Computed values

DFT-r2SCAN gives an Au_Mg center (site 2 of 3) in monoclinic HgMg3S6Zn2 (#8) (1 in 9) a lattice constant a of 14.82 angstrom, a lattice parameter b of 3.917 angstrom, a c-axis length of 9.493 angstrom, a mean distance between the dopant and its 4 nearest neighbours of 2.546 angstrom and a relative change in mean atomic volume of 0.147 %.
DFT-r2SCAN predicts that ZrTiFe2 (P4/mmm) has a lattice constant a of 3.048 angstrom, a c-axis length of 6.118 angstrom, a crystal density of 7.325 g/cc, an average distance from each atom to its closest neighbor of 2.615 angstrom and a shortest nearest-neighbor distance of 2.586 angstrom.
DFT-r2SCAN gives a Cu_Ni center in ε-FeSi-type nickel monosilicide (1 in 16) a lattice constant a of 4.480 angstrom, a mean distance between the dopant and its 7 nearest neighbours of 2.450 angstrom and a relative change in mean atomic volume of 0.975 %.
DFT-r2SCAN predicts that trigonal Al6Au3Co (#156) has a lattice constant a of 4.240 angstrom and a c-axis length of 10.45 angstrom.
DFT-r2SCAN predicts that a Ge_V center in tetragonal O5TaV (#129) (1 in 4) has a lattice constant a of 6.811 angstrom, a c-axis length of 3.979 angstrom, a mean distance between the dopant and its 4 nearest neighbours of 1.740 angstrom and a relative change in mean atomic volume of -0.204 %.
DFT-r2SCAN predicts that Cr substituting for Al in AlN (F-43m) (1 in 27) has a lattice constant a of 4.376 angstrom, a mean distance between the dopant and its 4 nearest neighbours of 1.951 angstrom and a relative change in mean atomic volume of 0.447 %.
DFT-r2SCAN predicts that Ge substituting for C in Zr3AlC2 MAX phase (P63/mmc) (6.25% Ge) has a lattice constant a of 3.366 angstrom, a c-axis length of 19.98 angstrom, a mean distance between the dopant and its 6 nearest neighbours of 2.511 angstrom and a relative change in mean atomic volume of 2.059 %.
DFT-PBEsol predicts that an Au_Rh center (site 1 of 3) in monoclinic B4Ir3Rh3Sc2 (#10) (1 in 6) has a lattice constant a of 5.299 angstrom, a lattice parameter b of 3.107 angstrom, a c-axis length of 9.281 angstrom, a mean distance between the dopant and its 4 nearest neighbours of 2.270 angstrom and a relative change in mean atomic volume of 1.484 %.
DFT-r2SCAN predicts that a Cd_Zn center (6-fold site) in hexagonal NiYZn4 (#187) (1 in 24) has a lattice constant a of 5.146 angstrom, a c-axis length of 4.176 angstrom, a mean distance between the dopant and its 6 nearest neighbours of 2.656 angstrom and a relative change in mean atomic volume of 1.355 %.
DFT-r2SCAN predicts that Y6MoSb2 (P-62m) has a lattice constant a of 8.187 angstrom, a c-axis length of 4.357 angstrom, a crystal density of 5.732 g/cc, an average distance from each atom to its closest neighbor of 3.100 angstrom and a shortest nearest-neighbor distance of 2.930 angstrom.
DFT-r2SCAN predicts that an Al_Sn center in trigonal NiSnY (#157) (1 in 9) has a lattice constant a of 7.213 angstrom, a c-axis length of 3.916 angstrom, a mean distance between the dopant and its 4 nearest neighbours of 2.662 angstrom and a relative change in mean atomic volume of -1.045 %.
DFT-r2SCAN gives a Ge_Ga center (9-fold site) in hexagonal Ag6CaGa4 (#187) (1 in 12) a lattice constant a of 7.427 angstrom, a c-axis length of 4.316 angstrom, a mean distance between the dopant and its 9 nearest neighbours of 2.715 angstrom and a relative change in mean atomic volume of 0.252 %.
DFT-r2SCAN predicts that a Li_Cu center (next to 4 Al and 4 Cu) in beta1-AlCu3 (#225) (4.17% Li) has a lattice constant a of 5.787 angstrom, a mean distance between the dopant and its 8 nearest neighbours of 2.525 angstrom and a relative change in mean atomic volume of 0.276 %.
DFT-r2SCAN predicts that a Cd_Mg center (next to 9 Mg and 3 Zr) in rhombohedral Mg3Zr2 (#166) (16.7% Cd) has a lattice constant a of 3.231 angstrom, a c-axis length of 38.40 angstrom, a mean distance between the dopant and its 12 nearest neighbours of 3.171 angstrom and a relative change in mean atomic volume of -0.803 %.
DFT-r2SCAN gives rhombohedral ordered CaSn0.75Ge0.25N2 (#166) a lattice constant a of 6.531 angstrom and a c-axis length of 16.43 angstrom.
DFT-r2SCAN predicts that tetragonal GeZr2 (#140) has a lattice constant a of 6.675 angstrom, a c-axis length of 5.393 angstrom, a crystal density of 7.051 g/cc, an average distance from each atom to its closest neighbor of 2.805 angstrom and a shortest nearest-neighbor distance of 2.696 angstrom.
When AlRh3 (phase not stated) is measured, the density is 10.089 g/cm³ (X-ray). DFT-r2SCAN predicts that tetragonal AlRh3 (#139) has a lattice constant a of 3.831 angstrom, a c-axis length of 7.446 angstrom, a crystal density of 10.20 g/cc, an average distance from each atom to its closest neighbor of 2.671 angstrom and a shortest nearest-neighbor distance of 2.671 angstrom.
DFT-r2SCAN gives a Ge_In center in hexagonal InLaZn (#186) (1 in 8) a lattice constant a of 4.734 angstrom, a c-axis length of 7.864 angstrom, a mean distance between the dopant and its 3 nearest neighbours of 2.755 angstrom and a relative change in mean atomic volume of -1.412 %.
DFT-r2SCAN predicts that Ca2MnO3 (Immm) has a lattice constant a of 3.298 angstrom, a lattice parameter b of 4.710 angstrom, a c-axis length of 9.846 angstrom, a crystal density of 3.976 g/cc, an average distance from each atom to its closest neighbor of 2.289 angstrom and a mean separation ⟨d⟩ between manganese and its 6 closest neighbors of 2.293 angstrom.
DFT-r2SCAN gives I substituting for Te (2-fold site) in Al5Sb3Te3 (Pm) (1 in 9) a lattice constant a of 4.351 angstrom, a lattice parameter b of 12.96 angstrom, a c-axis length of 6.113 angstrom, a mean distance between the dopant and its 2 nearest neighbours of 2.692 angstrom and a relative change in mean atomic volume of 0.834 %.
DFT-r2SCAN gives hexagonal Mg2Pd3Zr3 (#193) a lattice constant a of 7.972 angstrom and a c-axis length of 5.467 angstrom.
DFT-r2SCAN gives a Sr_Ca center in cubic CaCu4In (#216) (1 in 4) a lattice constant a of 7.229 angstrom, a mean distance between the dopant and its 16 nearest neighbours of 3.076 angstrom and a relative change in mean atomic volume of 1.757 %.
When HfTe3 (P21/m) is measured, a = 5.88, b = 3.9, c = 10.063 Å (monoclinic ZrSe3-type, 295 K, powder XRD, on the paper's own axes). r2SCAN+rVV10 gives monoclinic hafnium tritelluride (#11) a lattice constant a of 5.903 angstrom, a lattice parameter b of 3.905 angstrom, a c-axis length of 10.16 angstrom and a ∠(a, c) of the conventional cell of 97.88 degrees.
rVV10 gives Sb4S2SeTe3 (P1) a lattice constant a of 4.199 angstrom, a lattice parameter b of 7.321 angstrom and a c-axis length of 10.08 angstrom.
DFT-r2SCAN predicts that a Mg_Ti center in orthorhombic PdSiTi (#62) (1 in 8) has a lattice constant a of 6.331 angstrom, a lattice parameter b of 3.801 angstrom, a c-axis length of 7.414 angstrom, a mean distance between the dopant and its 15 nearest neighbours of 2.972 angstrom and a relative change in mean atomic volume of 0.932 %.
Experiment gives Fe3O3Se2Sr2 (Pbam) a = 7.812, b = 10.238, c = 3.994 Å (298 K, synchrotron powder X-ray diffraction, on the paper's own axes). DFT-r2SCAN gives orthorhombic Fe3O3Se2Sr2 (#55) a lattice constant a of 7.633 angstrom, a lattice parameter b of 10.32 angstrom and a c-axis length of 4.011 angstrom.
DFT-HSE06 predicts that trigonal AsFrO6Te (#149) has a lattice constant a of 5.018 angstrom and a c-axis length of 7.071 angstrom.
DFT-r2SCAN predicts that a Ga_Ti center in trigonal titanium disilicide (#153) (1 in 9) has a lattice constant a of 4.715 angstrom, a c-axis length of 6.577 angstrom, a mean distance between the dopant and its 10 nearest neighbours of 2.773 angstrom and a relative change in mean atomic volume of 0.791 %.
DFT-r2SCAN predicts that cubic Co7Nb (#225) has a lattice constant a of 7.169 angstrom.
DFT-r2SCAN predicts that hexagonal CaCu2Si (#194) has a lattice constant a of 4.063 angstrom and a c-axis length of 9.921 angstrom.
DFT-r2SCAN gives A-type yttrium sesquioxide (#164) a lattice constant a of 3.656 angstrom and a c-axis length of 5.846 angstrom.
DFT-r2SCAN predicts that a Co_Pt center in tetragonal LaMg2Pt2 (#139) (1 in 10) has a lattice constant a of 4.125 angstrom, a c-axis length of 12.32 angstrom, a mean distance between the dopant and its 5 nearest neighbours of 2.677 angstrom and a relative change in mean atomic volume of -0.788 %.